Simulation summary

When intermetallic Co₃InAl₂ [P4/mmm, tetragonal] is calculated with DFT-PBEsol, the formation enthalpy is -0.35 eV/atom.
We ran DFT (LDA) on Al2PAs [P3m1] (-1.5% uniaxial strain along [0001]) and found that its E_strained − E_unstrained is 2.256 meV atom⁻¹ and its tension-positive uniaxial stress is -2.231 GPa.
When Ti₂GeSi₂ [Immm, orthorhombic] is calculated with hybrid DFT (HSE06) (remark: without LO-TO splitting), the highest phonon wavenumber at q = 0 (without LO–TO splitting) is 471 cm⁻¹.
When the barium lead hafnium oxide BaPbHf₂O₆ [Imm2, orthorhombic] is calculated with DFT (r2SCAN), the a-axis length is 5.879 angstrom, the length of lattice vector b is 8.301 angstrom, the cell length c is 5.932 angstrom, the mass density is 9.150 g/cm^3, the mean NN distance is 2.164 angstrom and the mean bond length at the Hf site for 6-fold coordination is 2.090 angstrom.
We ran SevenNet-0+D3(BJ) (machine-learned potential) on W4Se3S3Te2 [P1] and found that its bulk modulus is 49 GPa.
When intermetallic PtCu₅ [P2/m, monoclinic] is calculated with vdW-DF-cx, the DOS near EF (about ±0.4 eV) is 0.322 states/eV per atom.
We ran hybrid DFT (HSE06) on the yttrium niobium germanide YNbGe [P4/nmm, tetragonal] and found that its lowest zone-center optical phonon frequency (negative if imaginary) is 112.0 cm⁻¹.
We ran DFT (r2SCAN) on ordered Cd₀.₅Hg₀.₅S₀.₂₅Se₀.₂₅Te₀.₅ [Cmm2, orthorhombic] and found that its lowest zone-center optical phonon frequency (negative if imaginary) is 13.10 cm⁻¹.
When ordered Si₀.₄Ge₀.₆ [Imma, orthorhombic] is calculated with DFT-PBEsol, the cell volume per atom is 21.6 A^3/atom.
We ran revTPSS on the strontium palladium copper germanide SrPdCuGe₂ [I4̄m2, tetragonal] and found that its cell volume per atom is 18.5 A^3/atom.
We ran DFT (r2SCAN) on Cd2SSe [I41/amd] (+0.75% biaxial strain in the (001) plane) and found that its strain perpendicular to the (001) plane is -0.581 %.
When the barium zinc silicide BaZnSi [P6₃/mmc, hexagonal] is calculated with DFT-PBEsol, the lowest zone-center optical phonon frequency (negative if imaginary) is 66.57 cm⁻¹.
We ran DFT (r2SCAN) on spinel Ti₂MgO₄ (under uniaxial strain of +2% in the [001] direction) and found that its DOS near EF (about ±0.4 eV) is 0.596 states/eV per atom, its E_strained − E_unstrained is 1.927 meV atom⁻¹ and its tension-positive uniaxial stress is 2.931 GPa.
When MgPb2Se3 [P-3m1] (+2.4% biaxial strain in the (0001) plane) is calculated with DFT (LDA), the cell volume per atom is 25.5 A^3/atom.
When the iridium copper zinc silicide IrCuZn₄Si₂ [P6̄m2, hexagonal] is calculated with PET-OMAD-S (machine-learned potential), the formation enthalpy is -0.16 eV/atom.
We ran r2SCAN+D4 on CaHN [Pnma, orthorhombic] (remark: without LO-TO splitting) and found that its highest phonon wavenumber at q = 0 (without LO–TO splitting) is 3358 cm⁻¹.
We ran DFT-PBEsol on the manganese silver gold sulfide MnAg₂AuS₄ [I4̄2m, tetragonal] (remark: without LO-TO splitting) and found that its highest phonon wavenumber at q = 0 (without LO–TO splitting) is 401 cm⁻¹.
When intermetallic IrGa₂ [Immm, orthorhombic] (lattice fixed to that of IrAl₂) is calculated with DFT (r2SCAN), the ρ(300 K) is 39.0 μΩ-cm.
We ran hybrid DFT (HSE06) on AlGaCdSSe₃ [P1, triclinic] and found that its maximum first-shell bond length around cadmium is 2.658 angstrom.
We ran DFT (LDA) on intermetallic La₂Ni [I4/mcm, tetragonal] and found that its formation enthalpy is -0.16 eV/atom.
We ran DFT (r2SCAN) on intermetallic Zr₃Co₆AlIn₂ [Immm, orthorhombic] and found that its mass density is 8.278 g/cm^3, its mean NN distance is 2.623 angstrom, its a-axis length is 4.368 angstrom, its length of lattice vector b is 6.191 angstrom, its cell length c is 13.11 angstrom and its mean bond length at the Al site for 8-fold coordination is 2.604 angstrom.
In the lab, WAlO4 (C2/m) shows a volume of 9.78 Å³/atom (diffraction). We ran AM05 on the tungsten aluminum oxide WAlO₄ [Cmmm, orthorhombic] and found that its cell volume per atom is 10.0 A^3/atom.
When intermetallic TiRu₂RhAl₂ [Cmmm, orthorhombic] is calculated with DFT (r2SCAN), the DOS near EF (about ±0.2 eV) is 0.352 states/eV per atom.
Experimentally, TiRh (phase not stated) has a formation enthalpy of -143 kJ/mol (calorimetry at 1400 K, high-temperature mixing calorimetry). We ran DFT (r2SCAN) on intermetallic TiRh [Cmmm, orthorhombic] and found that its formation enthalpy is -0.82 eV/atom.